DFT results

Compound & Symmetry & Case & Theory & Remark & Result & experiment \\
\hline
IrCuNi$_{2}$Al$_{4}$ & R$\bar{3}$m, rhombohedral & - & HISS+SOC & - & calculated band gap 0.00 eV & - \\
WCo$_{3}$Si$_{5}$ & I$\bar{4}$m2, tetragonal & biaxially strained by +1.6% in the (001) plane & PET-MAD-S 1.6 (machine-learned potential) & - & volume 13.4 Å³/atom & - \\
Hf$_{3}$Nb$_{3}$Pt$_{2}$ & Pmm2, orthorhombic & -4.5% [010] uniaxial strain & r2SCAN & - & lattice constant a 5.270 Å; lattice constant b 5.091 Å; lattice constant c 5.310 Å; density 14.04 g/cm³; mean distance to the nearest neighbour 2.665 Å; shortest distance from Nb to its first shell of neighbours 2.625 Å & - \\
FeC$_{6}$Ge$_{2}$N$_{6}$ & P$\bar{3}$, trigonal & - & r2SCAN+rVV10 & without LO-TO splitting & top optical phonon 2262 cm-1 & - \\
SrCu$_{2}$SiTe$_{4}$ & I222, orthorhombic & - & r2SCAN & - & volume 29.7 Å³/atom & - \\
CuZn$_{2}$Ge & P6$_{3}$/mmc, hexagonal & - & MACE-MPA-0 (machine-learned potential) & - & shear modulus (Hill average) 9.13 GPa; Young's modulus (Hill average) 26.43 GPa; elastic constant C11 100.3 GPa; elastic constant C12 94.15 GPa; elastic constant C13 56.90 GPa; elastic constant C33 135.2 GPa & - \\
CsPbCO$_{3}$H & P$\bar{6}$m2, hexagonal & - & PBEsol & - & hole mass (harmonic mean over directions) 0.164 m_e & - \\
Ti$_{6}$Al$_{2}$C & Fm$\bar{3}$m, cubic & - & r2SCAN & - & density of states within about 0.2 eV of the Fermi level 1.029 states/eV per atom; spin polarisation near the Fermi level -51.78 %; largest spin moment on one atom 0.278 μB & - \\
CsCu$_{2}$P & I4$_{1}$/amd, tetragonal & - & r2SCAN & - & mean electron mass 0.41 m_e & - \\
Ta$_{5}$Fe$_{4}$Cu & P4/mmm, tetragonal & - & r2SCAN & doubtful: it includes the strain energy of another functional's geometry & energy of formation 0.02 eV/atom & - \\
bismuth niobate & Cmc2$_{1}$, orthorhombic & biaxially strained by +1.5% in the (001) plane & PBEsol & - & volume 14.0 Å³/atom & unstrained BiNbO4 (P-1): volume = 13.55 Å³/atom (diffraction) \\
WNi4Ag3 & I4/mmm & - & PET-OMat-S (machine-learned potential) & - & bulk modulus 153 GPa & - \\
CoTeBr & P3m1, trigonal & - & vdW-DF2 & - & volume 26.5 Å³/atom & - \\
V2Ir & I4/mmm & - & RPA@PBEsol & doubtful: it includes the strain energy of another functional's geometry & energy of formation -0.40 eV/atom & - \\
Sr2Ti3O8 & C2/m & - & r2SCAN & doubtful & mean electron mass 2.17 m_e & - \\
Ba$_{2}$Na$_{4}$Sn$_{2}$SeS$_{5}$Te$_{2}$ & Cm, monoclinic & - & PET-OMat-S+D3(BJ) (machine-learned potential) & - & shear modulus (Hill average) 15.23 GPa; Young's modulus (Hill average) 38.64 GPa; Poisson's ratio (Hill average) 0.268; longitudinal speed of sound in a polycrystal 3.385 km/s; transverse speed of sound in a polycrystal 1.904 km/s; elastic Debye temperature 209.9 K & - \\